DFT results

At the PBE level, beta-Si₃N₄ shows a lowest optical phonon at the zone centre (negative if imaginary) of 176.4 cm⁻¹, a mean electronic relative permittivity of 4.281, a long-wavelength refractive index (mean over directions) of 2.069 and a birefringence (extraordinary less ordinary index) of 0.022. Measurements on it find an electronic permittivity of 4 and a refractive index of 2.05 (β, at 589 nm, least principal value, depends strongly on additives or impurities).
At the PBEsol level, Pd2Au (Immm) shows a lowest optical phonon at the zone centre (negative if imaginary) of 105.2 cm⁻¹.